HISS gives the (1 0 0) surface of orthorhombic tantalum molybdenum oxide (TaMoO₄) (space group Cmmm) (13.9 Å film) a theoretical band-gap energy of 0.00 eV. HSE gives the (100) surface of Au4Ag3In2 (space group C2/m) (8.8 Å film) a theoretical band-gap energy of 0.00 eV. HSE predicts that the (1 0 0) surface of tetragonal La₂AgSn₂ intermetallic (space group P4/mbm) (11.4 Å film) has a theoretical band-gap energy of 0.00 eV. HSE predicts that tetragonal manganese telluride (MnTe₄) (space group P4/mcc) (remark: not the ground state) has a theoretical band-gap energy of 0.00 eV. HSE predicts that the (1 0 0) surface of monoclinic barium gold arsenide (BaAu₄As₂) (space group C2/m) (4.0 Å film) has a theoretical band-gap energy of 0.00 eV. GW (G0W0 from r2SCAN) gives Mg2SSe (space group Pmn21) a theoretical band-gap energy of 4.59 eV. HSE predicts that the (110) surface of Co2ZnAl3 (space group P4/mmm) (4.0 Å film) has a theoretical band-gap energy of 0.00 eV. rVV10 predicts that a sheet of InSbSe3 (space group Cmc21) (2 layers) has a theoretical band-gap energy of 0.33 eV. Measurements on bulk InSbSe3 (α, orthorhombic) find a band gap of 1.1 eV. DFT-LDA gives a 2D form of trigonal HfSTe (space group P3m1) (2 layers) a theoretical band-gap energy of 0.00 eV. r²SCAN predicts that the (1 0 0) surface of tetragonal Hf₂CN (space group P4/nmm) (4.8 Å film) has a theoretical band-gap energy of 0.00 eV. HISS gives the (1 0 0) surface of tetragonal KAg₂PSe₄ (space group I4̄2m) (3.4 Å film) a theoretical band-gap energy of 3.22 eV. HSE gives the (10-10) surface of HgPo (space group P3121) (13.3 Å film) a theoretical band-gap energy of 0.58 eV. WC gives CdHgMg4S4Se2 (space group Pm) a theoretical band-gap energy of 1.16 eV. DFT-LDA gives AgScO2 (space group C2/m) a theoretical band-gap energy of 2.18 eV. Experiment gives AgScO2 (R-3m) an optical gap of 3.8 eV (powder, diffuse reflectance). HSE gives PuSF (space group P4/nmm) (remark: doubtful) a theoretical band-gap energy of 1.34 eV. HSE gives the (101̄0) surface of hexagonal FeCo₄Pt intermetallic (space group P6/mmm) (13.8 Å film) a theoretical band-gap energy of 0.00 eV.